Simulation summary

| crystal | space group | system | expt. | theory | remark | result |
|---|---|---|---|---|---|---|
| orthorhombic Ni₂InSb | Pmn2₁, orthorhombic | - | - | AM05 | - | density of states within about 0.2 eV of the Fermi level 0.382 states/eV per atom |
| trigonal Al₂PSb | P3m1, trigonal | (112̄0) facet, 12.3 Å thick layer | - | LAK | doubtful: it includes the strain energy of another functional's geometry | surface energy 0.53 J/m2 |
| WMoTe4 | Cm | - | - | rVV10 | - | formation energy -0.07 eV/atom |
| Zn3In2S6 | P3m1 | Al substituting for Zn (site 3 of 3), 1 in 9 | - | r2SCAN+D3(BJ) | - | substitution energy 0.81 eV |
| wurtzite ZnSe | P63mc | (11-20) surface, 6.1 Å film | bulk ZnSe (wurtzite, P63mc): band gap 2.8 eV (300 K, direct) | PBE | - | calculated band gap 2.23 eV |
| AgGaTe2 | I-42d | (110) surface, 6.7 Å film | - | HSE06 | - | ionization potential 5.77 eV |
| tetragonal hafnium dioxide | - | Ta-on-Hf substitution, 1 of 8 replaced | - | PBEsol | doubtful: it includes the strain energy of another functional's geometry | substitution energy 3.63 eV |
| orthorhombic Ga₂AlAsSb₂ | Imm2, orthorhombic | (010) facet, 8.6 Å thick layer | - | r2SCAN | - | ionization potential 4.88 eV |
| rhombohedral indium gallium zinc oxide (InGaZnO₄) | R3m, rhombohedral | neutral F interstitial defect, calculated in a cell of 28 atoms | - | r2SCAN | - | net spin moment of the cell 1 μB; largest spin moment on one atom 0.149 μB |
| 1T-HfS2 | P-3m1 | - | band gap 2.01 eV (CdI2-type layered hexagonal, single crystal, 300 K, optical absorption) | PBE+rVV10L | - | calculated widest gap near the Fermi level 0.839 eV; calculated gap between filled and empty levels 0.839 eV |
| trigonal Cd₂SSe | P3m1, trigonal | (112̄0) facet, 4.2 Å thick layer | - | MS2 | - | ionization potential 6.19 eV |
| rhombohedral GaBNSb | R3m, rhombohedral | (112̄0) facet, 3.5 Å thick layer | - | PBEsol | - | ionization potential 4.91 eV |
| triclinic ScGaGeSiO₇ | P1, triclinic | - | - | SevenNet-l3i5 (machine-learned potential) | doubtful: the cell and its end members may not have kept one structure | energy of mixing from Sc2GeSiO7 and Ga2GeSiO7 in the Cm structure 9.119 meV/atom |
| orthorhombic SrCaSi | Pnma, orthorhombic | neutral Ca-on-Sr antisite, pure-element reservoirs, 24-atom supercell | - | PBE | doubtful: it includes the strain energy of another functional's geometry | formation energy 0.03 eV |
| Ga3AlP3As | Amm2 | In substituting for Al, 1 in 4 | - | PBE | - | substitution energy 0.93 eV |
| orthorhombic Hf₂ZrVN₄ | Cmmm, orthorhombic | - | - | HSE06 | - | magnetic moment 0.23 μB/atom |